r2SCAN+D3(BJ)-ATM run on rhombohedral BeRbK3As2 (space group R3m) finished: volume per atom = 34.6 A^3/atom
LDA run on Ga2Al2N3As (space group P3m1), at 5 GPa finished: DOS within ~0.2 eV of E_F = 0.168 states/eV per atom
PBEsol run on cubic Mo2TaTi (space group Fm-3m) finished: volume per atom = 15.8 A^3/atom
r²SCAN run on tetragonal GaMg2Zr (space group I4/mmm) finished: volume per atom = 20.5 A^3/atom
r²SCAN run on β-silver aluminate, uniaxial ε_[001] = +4.5%, ε_⊥ = 0 (remark: without LO-TO splitting) finished: top zone-centre optical mode = 820 cm⁻¹ [expt.: unstrained AgAlO2 (3-layer polytype, R-3m): highest zone-centre phonon = 711 cm⁻¹ (powder, Raman)]
PBEsol run on orthorhombic hafnium germanate (space group Cmmm), +2% equibiaxial strain in (001) finished: theoretical lowest direct bandgap = 1.542 eV
r²SCAN run on orthorhombic Rh5W3 (space group Amm2), 6 GPa finished: volume per atom = 14.1 A^3/atom
PBEsol run on trigonal SnPb2S2Te (space group P-3m1), -1.2% axial strain in the [0001] direction finished: volume per atom = 27.2 A^3/atom
rev-vdW-DF2 run on monoclinic Sc4PAsBi2 (space group P2/m) finished: volume per atom = 23.1 A^3/atom
r2SCAN+SOC run on hexagonal Zn3Cu2Ca (space group P6/mmm) finished: volume per atom = 16.1 A^3/atom
MACE-MPA-0 (machine-learned potential) run on trigonal PdAu2In2 (space group P-3m1) (remark: doubtful: the cell is unstable against strain in DFT) finished: elastic stiffness constant C11 = 80.12 GPa, elastic stiffness constant C12 = 95.84 GPa, elastic stiffness constant C13 = 49.01 GPa, elastic stiffness constant C33 = 114.6 GPa, elastic stiffness constant C44 = 12.53 GPa
PBEsol run on rhombohedral CaSrBr2 (space group R-3m), +1.5% axial strain in the [1-100] direction finished: volume per atom = 38.2 A^3/atom
r²SCAN run on wurtz-stannite CdAg2SiS4, (010) plane strained biaxially by +1.6%, remaining dimensions unchanged finished: lowest zone-center optical phonon frequency (negative if imaginary) = 33.90 cm⁻¹
PBEsol run on Mg3Cd (space group Pm-3m) finished: λ_ep = 0.332, electron mean free path at 300 K = 18.27 nm
HSE06 run on tetragonal CuNa2RbO2 (space group I4mm) finished: theoretical lowest direct bandgap = 3.757 eV
PBEsol+SOC run on cubic PbCuPtMg (space group F-43m) finished: DOS within ~0.2 eV of E_F = 0.298 states/eV per atom, mean Fermi velocity ⟨v_F⟩ = 7.996 10⁵ m/s, elastic stiffness constant C11 = 94.03 GPa, elastic stiffness constant C12 = 103.6 GPa, elastic stiffness constant C44 = 33.50 GPa
PBEsol run on monoclinic InWO4 (space group P21/c), -1.2% axial strain in the [100] direction finished: volume per atom = 12.0 A^3/atom
rVV10 run on monoclinic GaAlCu2Cl8 (space group C2) (remark: doubtful: it includes the strain energy of another functional's geometry) finished: enthalpy of formation = -1.18 eV atom⁻¹
r2SCAN+rVV10 run on trigonal PtSn2S2Se4 (space group P3m1) finished: bulk modulus = 38 GPa
r²SCAN run on hexagonal SnPt2Mg4Ge (space group P-6m2) finished: DOS within ~0.2 eV of E_F = 0.187 states/eV per atom
PET-OMAD-S (machine-learned potential) run on rhombohedral InCdPTe (space group R3m) (remark: without LO-TO splitting) finished: top zone-centre optical mode = 285 cm⁻¹
PBEsol run on orthorhombic RuPdCaSiGe (space group C2221) finished: polycrystalline longitudinal elastic wave velocity v_l = 5.610 km/s, v_t (polycrystal) = 3.188 km/s, elastic-constant Debye temperature T_D = 409.0 K
PBEsol run on trigonal Al3N2P (space group P3m1) finished: bulk modulus = 138 GPa
r²SCAN run on Mg4NbS4O (space group Cm) finished: volume per atom = 15.9 A^3/atom